Calculated properties

PBE run on HgCrF6 (R-3) finished: mean atomic volume = 15.0 Å3/atom; vs expt.: volume 13.54 Å³/atom (diffraction)